{"formula": "Eu4AgAs", "sg": "#65", "xc": "HSE06+D3(BJ)", "remark": "without LO-TO splitting", "highest Γ-point phonon frequency [cm⁻¹]": 127}
{"formula": "Po3SeS5", "sg": "#1", "xc": "SCAN", "remark": "doubtful: it includes the strain energy of another functional's geometry", "ΔH_f [eV/atom]": 0.06}
{"formula": "Al8CuIr3", "sg": "#89", "xc": "LDA", "ΔH_f [eV/atom]": -0.49}
{"formula": "zinc-blende MgSe", "sg": "F-43m", "case": "+3% biaxial strain in the (110) plane, other dimensions held", "xc": "PBEsol", "energy relative to the unstrained structure [meV per atom]": 14.86, "average in-plane stress (σ_xx + σ_yy)/2 (tensile > 0) [GPa]": 2.905}
{"formula": "La6Sb2AsTe3", "sg": "#12", "xc": "LDA", "remark": "doubtful: it includes the strain energy of another functional's geometry", "excess enthalpy over a mechanical mixture of P4/mmm La2AsTe and P4/mmm La2SbTe [meV per atom]": -2.155}
{"formula": "AlSiP", "sg": "#156", "case": "-4.5% [0001] uniaxial strain, lateral dimensions fixed", "xc": "LDA", "energy relative to the unstrained structure [meV per atom]": 23.90, "uniaxial normal stress (compression negative) [GPa]": -8.667}
{"formula": "GeP2", "sg": "Pa-3", "case": "at 8 GPa", "xc": "PBEsol", "volume [A^3/atom]": 16.1}
{"formula": "Ta6CSb", "sg": "R-3", "xc": "HISS+SOC", "electronic DOS in a window of about ±0.2 eV centered on the Fermi energy [states/eV per atom]": 0.507}
{"formula": "Li4Cl3Br", "sg": "Pm-3m", "case": "+2.4% biaxial strain in the (001) plane", "xc": "WC", "volume [A^3/atom]": 17.9}
{"formula": "Fe2Ga", "sg": "#140", "xc": "HSE06", "ΔH_f [eV/atom]": 0.11}
{"formula": "CaLa2GeN", "sg": "#123", "xc": "r2SCAN", "lowest optical phonon frequency at Γ (imaginary shown as negative) [cm⁻¹]": 71.47}
{"formula": "YCuOTe", "sg": "#129", "xc": "r²SCAN+D3(BJ)-ATM", "volume [A^3/atom]": 18.3}
{"formula": "TaRh", "sg": "#123", "xc": "PBEsol", "elastic modulus C13 [GPa]": 192.9, "elastic modulus C33 [GPa]": 427.9, "elastic modulus C44 [GPa]": 123.4, "unscreened plasma energy averaged over polarisation directions [eV]": 7.494, "Drude plasma frequency for light polarized in the basal plane [eV]": 7.428, "ω_p ∥ c [eV]": 7.625}
{"formula": "Mg4Mn4Si3Ge", "sg": "#107", "case": "+1.5% [110] uniaxial strain", "xc": "r2SCAN", "remark": "not the ground state; doubtful: the cells may be in different spin or electronic states, so their differences needn't come from the stated change", "electronic DOS in a window of about ±0.4 eV centered on the Fermi energy [states/eV per atom]": 0.507, "spin polarisation in the vicinity of the Fermi level [%]": -0.52, "highest spin moment of any atom [Bohr magnetons]": 3.269, "energy relative to the unstrained structure [meV per atom]": -2.118, "uniaxial normal stress (compression negative) [GPa]": -1.193}
{"formula": "V2Al2Zn", "sg": "#2", "xc": "PBEsol", "lattice parameter a [Å]": 3.247, "length of lattice vector b [Å]": 4.841, "c-axis lattice parameter [Å]": 5.015, "density [g/cm3]": 5.230, "average distance from each atom to its closest neighbor [Å]": 2.559, "average distance between Al and its 12 nearest neighbours [Å]": 2.761}
{"formula": "NbO", "sg": "Pm-3m", "case": "+1% biaxial strain in the (110) plane", "experiment": "unstrained NbO (Pm-3m): volume = 12.44 Å³/atom (diffraction)", "xc": "r2SCAN", "volume [A^3/atom]": 12.7}
{"formula": "Mo3Rh", "sg": "Immm", "xc": "optB88-vdW", "ΔH_f [eV/atom]": 0.08}
{"formula": "TaNbCo2Si2", "sg": "#115", "case": "under biaxial strain of +1.5% in the (001) plane, other dimensions fixed", "xc": "DD-r²SCANH+SOC", "remark": "doubtful: the step to a band edge, which was taken from another method's bands, may not hold here", "theoretical minimum direct band gap [eV]": 1.754}
{"formula": "Mg2Ge3O8", "sg": "#12", "xc": "OFR2", "ΔH_f [eV/atom]": -2.07}
{"formula": "Sc2ZnGeN4", "sg": "I-4", "case": "+0.8% biaxial strain in the (110) plane", "xc": "HSE06", "theoretical E_g [eV]": 3.97}
{"formula": "ZrAl2Si", "sg": "#139", "xc": "MS2", "remark": "doubtful: it includes the strain energy of another functional's geometry", "ΔH_f [eV/atom]": -0.44}
{"formula": "Zr2ZnIn", "sg": "#47", "xc": "GAM", "ΔH_f [eV/atom]": -0.22}
{"formula": "Sn4S3Se", "sg": "#123", "xc": "PBEsol", "lowest optical phonon frequency at Γ (imaginary shown as negative) [cm⁻¹]": -48.79}
{"formula": "Ta2Li", "sg": "#11", "case": "external pressure of 5 GPa", "xc": "MS-PBEl", "theoretical E_g [eV]": 0.00}
{"formula": "Rh2Sn3Ge", "sg": "#42", "xc": "PBEsol", "electronic DOS in a window of about ±0.2 eV centered on the Fermi energy [states/eV per atom]": 0.398, "Voigt–Reuss–Hill shear modulus [GPa]": 54.59, "Young's modulus E in the Hill approximation [GPa]": 143.8, "ν_VRH": 0.318, "longitudinal sound velocity v_l (polycrystalline) [km/s]": 4.630, "transverse wave speed c_T in a polycrystalline solid [km/s]": 2.394}
{"formula": "Fe6Ir2RhAu3", "sg": "#12", "xc": "r2SCAN", "net magnetization [Bohr magnetons per atom]": 1.81}
{"formula": "RuIr3", "sg": "#187", "xc": "HSE06", "electronic DOS in a window of about ±0.2 eV centered on the Fermi energy [states/eV per atom]": 0.826, "mean magnitude of the group velocity on the Fermi surface [10⁵ m/s]": 6.203}
{"formula": "nitratine (NaNO3)", "sg": "#167", "xc": "HSE06", "theoretical minimum direct band gap [eV]": 5.383}
{"formula": "Sc4SnC2Sb", "sg": "#187", "xc": "MACE-MPA-0 (machine-learned potential)", "ΔH_f [eV/atom]": -0.74}
{"formula": "GeSi2", "sg": "#74", "case": "under biaxial strain of -3% in the (001) plane, other dimensions fixed", "xc": "HLE17", "theoretical minimum direct band gap [eV]": 1.687}
{"formula": "B2NP", "sg": "#31", "case": "-1.5% [010] uniaxial strain", "xc": "PBEsol+D3", "volume [A^3/atom]": 8.5}
{"formula": "Ba3SrCl4Br4", "sg": "I4mm", "xc": "HSE06", "theoretical E_g [eV]": 5.58}